When ordered Ta0.5Nb0.5MoAs4 (space group Cm, #8) is calculated with r2SCAN, the theoretical density is 8.392 g/cm3, the mean nearest-neighbour distance is 2.578 Å, the unit-cell parameter a is 13.64 Å, the cell parameter along the b axis is 3.374 Å, the lattice parameter c is 9.222 Å and the interaxial angle β in the conventional cell is 96.64 degrees.
When an atomically thin sheet of ordered Sn0.25Ge0.75S0.375Se0.625 (space group Pm, #6) (thickness 1 layer) is calculated with rev-vdW-DF2 (remark: doubtful), the cleavage energy is 0.45 J/m2.
We ran PBEsol+D3(BJ) on an atomically thin sheet of ordered Mg0.5Zn0.5Br1.75Cl0.25 and found that its calculated electronic band gap is 3.98 eV.
When a Pt_{Ni} center (site 2 of 3) in Ni3CuAl4 (space group P4/mmm, #123) (1 out of 12) is calculated with PBEsol, the substitutional energy is -0.63 eV.
We ran MACE-MPA-0 (machine-learned potential) on the (1 0 0) orthorhombic MgSiN2 surface (slab thickness = 7.9 Å) and found that its γ_surf is 2.01 J/m2.
When the (100) surface of ZrO2 (space group Pca21) (10.5 Å film) is calculated with RPBE, the ionisation energy is 7.14 eV.
When the (0 1 0) BaSe2 surface (space group C2/c, #15) (slab thickness = 7.2 Å) is calculated with r2SCAN, the mean nearest-neighbour distance is 2.682 Å, the slab thickness between the outermost nuclei is 5.815 Å and the separation of the closest pair of atoms is 2.395 Å.
We ran LDA on Ba2ZrSnO6 (space group P4/mmm, #123) and found that its calculated electronic band gap is 2.20 eV. In the lab, BaZr0.5Sn0.5O3 (alloy, Pm-3m) shows a band gap of 4.2 eV (UV-vis diffuse reflectance at room temperature).
When F substituting for S in WMoO2S2 (space group P-6m2) (1 in 8) is calculated with optB86b-vdW+U (remark: doubtful: the average over energy may be far from the value at the Fermi level itself, and can even change the other way), the density of states within about 0.4 eV of the Fermi energy is 0.146 states/eV per atom.
We ran PET-MAD-S 1.6 (machine-learned potential) on the (11-20) surface of CaHgF2I2 (space group R-3m) (5.9 Å film) and found that its γ_surf is 0.15 J/m2.
We ran GW (G₀W₀@PBE) on alpha-CaF2 and found that its calculated electronic band gap is 10.71 eV. In experiments on it, the band gap is 12.2 eV (fluorite, low temperature).
We ran PBE on Hf substituting for Zr (site 2 of 2) in ZrSnSSe3 (space group Cm) (1 in 6) (remark: doubtful: it includes the strain energy of another functional's geometry) and found that its substitutional energy is 0.04 eV.
When the (0 0 1) pyrite-type PtP2 surface (space group Pa-3, #205) (slab thickness = 11.4 Å) is calculated with PBEsol, the ionisation energy is 5.43 eV.
When ordered InSb0.75P0.25 (space group P-43m, #215) is calculated with PBEsol, the bulk elastic modulus is 47 GPa.
We ran LDA on ordered In0.25Ga0.75Te0.25Se0.25S0.5 (space group P3m1, #156) and found that its calculated electronic band gap is 0.45 eV.
When a neutral S vacancy (site 1 of 3) in Zn6S3SeTe2 (space group Pmm2) (24-atom cell, from the pure elements) is calculated with PBEsol, the formation energy E_f is 3.25 eV.
When a Sb_{Se} center in ordered ZnSe0.5Te0.5 (space group R3m, #160) (1 out of 7) is calculated with revTPSS (remark: doubtful: the cell isn't fully relaxed), the calculated largest energy gap near the Fermi level is 0.974 eV and the calculated HOMO-LUMO gap is 0.000 eV. In the lab, undoped ZnSe0.5Te0.5 (alloy, F-43m) shows a band gap of 2.12 eV.
When the (1 0 0) PtCu5 surface (space group C2/m, #12) (slab thickness = 5.2 Å) is calculated with AM05, the calculated electronic band gap is 0.00 eV.
We ran PBE+U on a Mn_{Na} center in ordered Na0.5Li0.5Ta0.5Nb0.5O3 (space group R3, #146) (1 out of 4) (remark: doubtful: the moment doesn't fit the electron count, so bands are partly filled on this k-mesh) and found that its M_tot per cell is 5.156 μB and its maximum site-projected spin moment is 4.625 μB.
When the (0 0 1) ordered Zr0.5Ti0.5O2 surface (space group P2/c, #13) (slab thickness = 12.7 Å) is calculated with WC, the calculated electronic band gap is 2.20 eV. In the lab, bulk Zr0.5Ti0.5O2 (alloy, Pbcn) shows a band gap of 3.65 eV (diffuse reflectance at room temperature).
When the (1 0 0) Ni3Fe surface (space group I4/mmm, #139) (slab thickness = 5.3 Å) is calculated with LDA, the WF is 4.70 eV.
We ran PBEsol on the (11-20) surface of HgSnN2 (space group R3m) (7.1 Å film) and found that its CBM depth below vacuum is 4.89 eV.
When BaSrHf2O6 (space group P4/mmm) is calculated with r2SCAN, the conduction-band effective mass is 0.48 m0.
When the (11-20) MgInAlO4 surface (space group R3m, #160) (slab thickness = 6.6 Å) is calculated with PBEsol, the CBM depth below vacuum is 4.00 eV.
We ran PBEsol on the (1 0 0) ordered Ta0.5Nb1.5VC3 surface (space group C2/m, #12) (slab thickness = 9.2 Å) and found that its density of states within about 0.2 eV of the Fermi energy is 0.460 states/eV per atom.
When ordered K0.5Na0.5AgSe (space group Cm, #8) is calculated with PBE, the average nearest-neighbor distance around Ag (CN = 9) is 3.099 Å and the average nearest-neighbor distance around Na (CN = 9) is 3.140 Å.
When CuAlSSe (space group R3m, #160) is calculated with r2SCAN, the unit-cell parameter a is 3.853 Å and the lattice parameter c is 18.82 Å.
When the (11-20) ordered InAs0.5Sb0.5 surface (space group R3m, #160) (slab thickness = 11.2 Å) is calculated with HSE06+D3(BJ)-ATM, the ionisation energy is 5.02 eV.
When Zr6CO (space group P312) is calculated with SCAN, the calculated electronic band gap is 0.00 eV.
When the (10-10) NiFe surface (space group R-3m, #166) (slab thickness = 5.1 Å) is calculated with PBE, the WF is 4.53 eV.
When the (100) surface of TiVGeSi3 (space group C2) (6.2 Å film) is calculated with PBE, the WF is 4.11 eV.
We ran HSE06@PBE on an atomically thin sheet of BiAsN2F2 (space group C2/c, #15) (2 layers thick) and found that its ionisation energy is 6.69 eV.